Computed values

Sn4S3Se5 (Cm) (Cm order with 33% unlike pairs) was studied in r2SCAN+D3(BJ) (remark: doubtful: it includes the strain energy of another functional's geometry), where its formation energy per atom equals -0.49 eV/atom. Within SevenNet-l3i5 (machine-learned potential), MnNi2O4 (Fd-3m) (remark: not the ground state) is found to have a volume of 10.4 Å³ per atom. Within DFT (PBEsol), Mg2 S1 Se1 (P-4m2) is found to have a bulk modulus B of 52 GPa. An ultrathin sheet of Sb2 Se2 Te1 (-1.5% biaxial strain in its plane) was studied in DFT (PBE), where its lowest zone-centre optic mode frequency (negative when imaginary) equals 52.06 cm^-1. Within DFT (PBE), Al8 Cu1 Mo2 Ni1 (P4/mmm) is found to have a volume of 17.6 Å³ per atom. Within DFT (PBE), Hf1 Te8 W1 (P422) is found to have a volume of 30.6 Å³ per atom. Na3LiCl4 (P-43m) was studied in r2SCAN meta-GGA (remark: doubtful), where its mh* (harmonic average over directions) equals 2.342 mₑ. Cu1 Ga1 S1 Se1 (P3m1) (-1% biaxial strain in the (11-20) plane) was studied in DFT (PBE), where its strain component in the direction normal to (11-20) equals 1.096 %. Within SCAN, cubic perovskite BZO (started as R3m) is found to have a theoretical Eg of 3.75 eV. As measured, it has a band gap of 5.3 eV (cubic perovskite). 4H-GeC (P63mc) (-2% biaxial strain in the (0001) plane) was studied in DFT-LDA (remark: without LO-TO splitting), where its highest phonon wavenumber at q = 0 (without LO–TO splitting) equals 810 cm^-1. Within DFT (PBEsol), Br3 Rb1 V1 (P6_3/mmc) (remark: doubtful: the run may have ended in a false, metastable or unconverged electronic or spin state) is found to have a largest local spin magnetic moment μ_spin of 2.176 μ_B. In the lab, it shows an ordered moment of 1.53 μB (for V, neutron diffraction). Hg3 S1 Se1 Te1 (Imm2) was studied in DFT (PBEsol), where its volume equals 29.6 Å³ per atom. Within DFT (PBE), CuAlO2 (copper(I) aluminate) (R3m) (at 4.5 GPa) is found to have a lattice parameter along the a axis of 2.816 Å, a lattice constant c of 16.85 Å, a crystal density of 5.275 g/cm3, an average nearest-neighbour interatomic distance of 1.904 Å and an average distance from the Cu site to the atoms in its nearest-neighbour shell of 1.919 Å. When CuAlO2 (rhombohedral, R-3m) at ambient pressure is measured, the density is 5.104 g/cm³ (X-ray). Within PET-MAD-S 1.6+D3(BJ) (machine-learned potential), Li2CO3 (C2/m) is found to have a volume of 8.6 Å³ per atom. When Li2CO3 (C2/c) is measured, the volume is 9.74 Å³/atom (diffraction). Within MACE-MPA-0 (machine-learned potential), a sheet of PbO (remark: without LO-TO splitting) is found to have a highest phonon wavenumber at q = 0 (without LO–TO splitting) of 414 cm^-1. hexagonal diamond elemental silicon (P6_3/mmc) (+4.5% biaxial strain in the (0001) plane) was studied in EDIP (force field), where its strain-induced change in total energy equals 53.38 meV per atom and its average in-plane stress (tensile positive) equals 9.088 GPa.